{"formula": "Li₂CdSnBr₆", "sg": "R3, rhombohedral", "case": "ε_biax = +1.5% in the (101̄0) plane", "xc": "DFT (PBEsol)", "volume [Å3/atom]": 27}
{"formula": "PdSn", "sg": "P6₃/mmc, hexagonal", "xc": "DFT (r2SCAN)", "volume [Å3/atom]": 20, "measured": "PdSn (Pnma): volume 18.74 Å³/atom (diffraction)"}
{"formula": "ScNbO4", "sg": "C2/m", "xc": "BLYP", "volume [Å3/atom]": 14}
{"formula": "Ba₂N₂H", "sg": "C2/c, monoclinic", "case": "ε_biax = +1% in the (001) plane", "xc": "DFT (r2SCAN)", "volume [Å3/atom]": 21}